Simulation summary

Formula; Space group; Case; Functional; Remark; Result; observed
BaZrSi2O7; C2; -; MACE-MPA-0 (machine-learned potential); -; lowest zone-center optical phonon frequency (negative if imaginary) 52.29 cm⁻¹; -
Ta2WMoP4; P3m1; -; PBEsol; without LO-TO splitting; highest optical phonon frequency at Γ 445 cm⁻¹; -
Ru2CuAl; P4/mmm; -; PET-OMAD-S (machine-learned potential); -; V/N 13 Å³ per atom; -
SrCa2Ga4; Immm; +2.4% biaxial strain in the (001) plane; PBEsol; -; lowest zone-center optical phonon frequency (negative if imaginary) 62.70 cm⁻¹; -
Cu2VTe3S; Cm; -; r2SCAN+D3(BJ); -; formation enthalpy -0.3 eV per atom; -
TiNBr; R-3m; -1% uniaxial strain along [11-20]; vdW-DF-cx; -; V/N 16 Å³ per atom; unstrained TiNBr (Pmmn): volume 18.26 Å³/atom (diffraction)
Sr2Pt2InSi; P4mm; -; HSE06; -; electronic density of states near the Fermi level (within about 0.2 eV) 0.585 states/eV per atom; -
Hf2Mn3Fe; R-3m; -1% uniaxial strain along [0001]; SevenNet-l3i5 (machine-learned potential); -; lowest zone-center optical phonon frequency (negative if imaginary) 99.03 cm⁻¹; -
CaZnOS; P63mc; -0.75% uniaxial strain along [11-20]; r2SCAN+D3(BJ); -; V/N 17 Å³ per atom; -
cristobalite-type AlPO4; I-4; -; PBEsol; -; lowest zone-center optical phonon frequency (negative if imaginary) 113.0 cm⁻¹; -
InBiS3; C2/m; -; r2SCAN+D3(BJ); -; electron effective mass m* 0.41 mₑ; -
CsKIn2Pb2; P4mm; +1.12% shear strain between [100] and [001]; r2SCAN; -; "strain energy Es 0.077 meV/atom; shear stress 0.057 GPa"; -
OF2; I41/amd; at 2 GPa; PBEsol+D3; -; V/N 13 Å³ per atom; -
VGaF6; R-3; +2.25% biaxial strain in the (0001) plane, other dimensions held; LDA+U; -; magnetic moment per atom 0.2 μ_B/atom; -
PtCuAgZn; P4mm; -; PBEsol; without LO-TO splitting; highest optical phonon frequency at Γ 221 cm⁻¹; -
PbMg2CdZn2Se6; Cm; -; r2SCAN; doubtful: the cell and its end members may not have kept one structure; excess enthalpy over a mechanical mixture of Cm PbCd3Zn2Se6 and Cm PbMg3Zn2Se6 -2.417 meV/atom; -